Calculated properties

According to PBEsol, CoPd (Pm-3m) (lattice parameters set to CoNi values) has an average DOS within approximately ±0.2 eV of the Fermi level of 1.609 states/eV per atom, an avg. Fermi velocity vF of 2.768 10⁵ m/s, a spin polarization ratio near the Fermi energy of -51.00 % and a maximum site-projected spin moment of 1.563 μB. In the lab, unstrained CoPd (alloy, Fm-3m) shows an ordered moment of 2 μB (for Co, neutron diffuse scattering).
According to r2SCAN, CoRh6Ag (P4/mmm) (remark: not the ground state) has an average DOS within approximately ±0.4 eV of the Fermi level of 1.305 states/eV per atom, a spin polarization ratio near the Fermi energy of -4.42 % and a maximum site-projected spin moment of 2.260 μB.
At the PBEsol level, BiY2FeO6 (R3) (remark: not the ground state; without LO-TO splitting) shows a highest Γ-point phonon frequency of 568 cm⁻¹.
According to EAM (force field), TaCoNi2 (P4/mmm) has a single-crystal elastic constant C44 of 118.1 GPa, a Poisson's ratio (Voigt–Reuss–Hill average) of 0.324, a longitudinal sound speed in the polycrystalline material of 5.216 km/s, an isotropic aggregate VS of 2.663 km/s and a Debye temperature ΘD from the average sound velocity of 387.8 K.
According to PBEsol, hexagonal zirconium monoxide (+1% isotropic strain within the (0001) plane) has a volume per atom of 12.7 Å^3/atom. In experiments on unstrained ZrO (Fm-3m), the volume is 12.33 Å³/atom (diffraction).
At the PET-MAD-S 1.6 (machine-learned potential) level, HgInAsS (R3m) shows a lowest Γ-point phonon frequency excluding acoustic modes (imaginary reported as negative) of 24.02 cm⁻¹.
According to HSE06, CuMn2NbO6 (R3) has a net magnetic moment μ of 0.20 μB per atom.
According to r2SCAN, indium(I) selenide (In2Se) (Fmm2) has a mass density of 5.960 g/cm3, a mean distance to the closest neighbouring atom of 2.902 Å, a length of lattice vector a of 4.324 Å, a unit-cell parameter b of 12.04 Å, a c-axis length of 6.606 Å and an average nearest-neighbor distance at the 6-coordinate Se site of 2.966 Å. As measured, In2Se (phase not stated) has a density of 6.17 g/cm³.